First-principles data

S1 Se1 Sn2 (No. 166), ε_biax = -1% in the (112̄0) plane by GGA-PBEsol → calculated VBM–CBM gap 0.0 eV
CuSbOS (R3m), at 2 GPa by PBEsol+D3 → calculated VBM–CBM gap 0.6 eV
Al2 N6 Sc3 Y1 (No. 25) by LDA → calculated min. direct gap 0.402 eV
SnGe (F-43m) by PET-OMat-S (machine-learned potential) → V/N 30 Å³ per atom
Ca2ScTaO6 (P4/mmm) by rev-vdW-DF2 (remark: doubtful) → average electron effective mass 0.43 m_e
Ir1 K2 Mo1 O6 (No. 123) by AM05 → calculated VBM–CBM gap 0.0 eV
Si4 Ti3 Zr1 (No. 6) by GGA-PBE → DOS near E_F (about ±0.2 eV) 0.316 states/eV per atom
Mn1 Ni1 P1 (No. 189), ε_biax = +1.6% in the (112̄0) plane by GGA-PBE → DOS near E_F (about ±0.2 eV) 0.582 states/eV per atom, spin polarization P close to the Fermi level -59.97 %, largest atomic spin magnetic moment 2.321 μB
Cs4 F12 Nb1 Pt1 (No. 164) by GGA-PBE → V/N 21 Å³ per atom
S8 Sn1 Ti2 Zr1 (No. 3) by rev-vdW-DF2 → mean distance between the titanium site and the 6 closest atoms 2.447 angstrom
BiNbO4 (Pnna) by r²SCAN → V/N 14 Å³ per atom; vs experimental value: volume 13.83 Å³/atom (diffraction)
Co5 Gd1 (No. 191) by GGA-PBE → lattice parameter a 4.930 angstrom, unit-cell parameter c 3.954 angstrom, ρ 9.018 g cm⁻³, average nearest-neighbor distance 2.504 angstrom, minimum first-shell distance around Co 2.436 angstrom, d_max from Co to its first coordination shell 2.465 angstrom; vs experimental value: a = 4.96, c = 3.97 Å, density 8.828 g/cm³ (CaCu5 type, X-ray density)
Al3 As2 In1 P2 (No. 25) by mBJ → average electron effective mass 0.33 m_e
Hf1 O8 Ti1 Zr2 (No. 21), ε_biax = +3% in the (001) plane by r²SCAN (remark: doubtful) → direction-averaged hole mass m_h (harmonic mean) 3.071 m_e
Ge1 Pt1 Zr1 (No. 216) by PET-OMat-S (machine-learned potential) → polycrystalline shear modulus in the Voigt-Reuss-Hill approximation 57.11 GPa, modulus of elasticity (Hill average) 151.0 GPa, stiffness matrix element C11 198.2 GPa, stiffness matrix element C12 113.3 GPa, stiffness matrix element C44 69.65 GPa, Poisson's ratio ν_H in the Hill approximation 0.322
Ca1 Li1 Sn1 (No. 187) by WC → enthalpy of formation -0.6 eV per atom
Hf1 N2 Ti1 (No. 5), ε_biax = +1.2% in the (001) plane by GGA-PBEsol → calculated VBM–CBM gap 0.0 eV
Cd1 Mg2 O4 Zn1 (No. 6), ε_biax = +0.8% in the (001) plane by MACE-MPA-0 (machine-learned potential) → V/N 13 Å³ per atom
Fe1 Ni1 Pd1 Pt1 (No. 47) by vdW-DF-cx → net magnetic moment μ 1.2 μB/atom
ZnGeAs2 (P-4m2) by SevenNet-0 (machine-learned potential) → enthalpy of formation -0.2 eV per atom; vs experimental value: ZnGeAs2 (I-42d): formation enthalpy -73.2 kJ/mol
Fe1 Li2 O3 (No. 12), ε_biax = -1% in the (001) plane by PET-OMat-S (machine-learned potential) → E(ε) − E(0) 1.511 meV per atom, mean in-plane stress σ_∥ (positive = tensile) -2.788 GPa
ε-TiH2 (I4/mmm), -1.6% biaxial strain in the (001) plane by vdW-DF2 → V/N 8 Å³ per atom; vs experimental value: unstrained TiH2 (I4/mmm): volume 7.25 Å³/atom (diffraction)
PrNi2B2C (I4/mmm) by GGA-PBEsol → DOS near E_F (about ±0.2 eV) 1.668 states/eV per atom, spin polarization P close to the Fermi level 72.45 %, largest atomic spin magnetic moment 1.724 μB
As2 Co2 La1 (No. 139) by MS2 → DOS at E_F 0.425 states/eV per atom, spin polarization P close to the Fermi level 12.37 %, largest atomic spin magnetic moment 0.894 μB